First-principles data

r2SCAN+rVV10+SOC run on C2H18CdN2O12S2 in P-1, at 1 GPa finished: atomic volume = 8.5 Å³ per atom [experiment: C2H18CdN2O12S2 (P-1) at ambient pressure: volume = 9.09 Å³/atom (293 K, diffraction)]
MACE-MPA-0 (machine-learned potential) run on Cd2 Hg3 S2 Se3 in Cm, -2.4% (100) biaxial strain finished: strain energy = 6.241 meV per atom, average in-plane stress (tensile positive) = -1.427 GPa
HSE06 run on Ca3 Ga1 in P4/mmm finished: atomic volume = 33.8 Å³ per atom
PBEsol run on Bi1 Co1 La4 Sb1 in Amm2, +1.5% [100] uniaxial strain finished: atomic volume = 29.0 Å³ per atom
HSE06 run on B19 MoPt, ε_biax = +3% in the (001) plane, all other strains zero finished: electronic density of states near the Fermi level (within about 0.2 eV) = 0.505 states/eV per atom, avg. Fermi velocity v_F = 4.757 10⁵ m/s
r²SCAN run on Ag1 Cu1 Sn1 in I4/mmm finished: atomic volume = 18.4 Å³ per atom
rVV10 run on Re1 Se10 Ta4 in Cm finished: atomic volume = 22.4 Å³ per atom
PBEsol run on GaB3N3P in Amm2 (remark: doubtful) finished: optical reflectance for 589 nm light = 23.62 %, refractive index at 589 nm = 2.426, 589 nm extinction coefficient = 0.984